Computed values

r2SCAN gives cubic FOY (space group F4̄3m) a computed direct band gap of 6.359 eV. Experiment gives FOY (R-3m) a band gap of 7.2 eV (powder).
PBEsol predicts that O₄SbY (space group I4₁/amd) has a C33 of 281.5 GPa, a C44 of 51.66 GPa, a Hill-averaged Poisson ratio of 0.342, a longitudinal sound speed in the polycrystalline material of 6.040 km s⁻¹, a polycrystalline transverse sound velocity of 2.958 km s⁻¹ and a Debye temperature ΘD from the average sound velocity of 405.3 K.
HSE06 gives In5N4As (space group Imm2) a computed bandgap of 0.0 eV.
vdW-DF3-opt2 predicts that BiO₆PbPt (space group P312) ((0001) biaxial strain, ε = +1.2%) has a near-Fermi-level density of states (DOS, window half-width ≈ 0.2 eV) of 0.374 states/eV per atom, an energy difference ΔE with respect to the unstrained lattice of 2.382 meV/atom and a ⟨σ∥⟩ (tension positive) of 2.332 GPa.
OFR2 predicts that CoIrPt₈ (space group P4/m) has a near-Fermi-level density of states (DOS, window half-width ≈ 0.4 eV) of 1.230 states/eV per atom, a spin polarisation of the electronic states near the Fermi level of -7.11 %, a largest single-site spin moment (m_max) of 2.106 Bohr magnetons and a formation energy referenced to the I4/m phases of CoPt₄ and IrPt₄ of -9.676 meV/atom.
r2SCAN+D3(BJ) gives AuCs₃K₂Sb₂ (space group R3̄m) ((0001) biaxial strain, ε = +2.4%) (remark: without LO-TO splitting) a highest optical phonon frequency at Γ of 166 cm⁻¹.
MS1 gives Nb₃O₆Zr (space group R3̄) an average volume per atom of 14 Å3/atom.
PBEsol gives chalcopyrite-type P₂SiZn (2.5 GPa) an average volume per atom of 18 Å3/atom.
PBEsol gives Ba₂F₈Sn (space group C2/m) a static dielectric constant κ of 7.
optPBE-vdW gives chalcopyrite ZnSnAs2 (space group I-42d) (+1% biaxial strain in the (001) plane, other dimensions held) (remark: without LO-TO splitting) a highest optical phonon frequency at Γ of 213 cm⁻¹.
r2SCAN gives CdGaInSe₂Te₂ (space group C2) (4 GPa) an average volume per atom of 28 Å3/atom.
PET-MAD-S 1.6 (machine-learned potential) predicts that Ba₂F₅Fr (space group I4/mmm) (remark: without LO-TO splitting) has a highest optical phonon frequency at Γ of 300 cm⁻¹.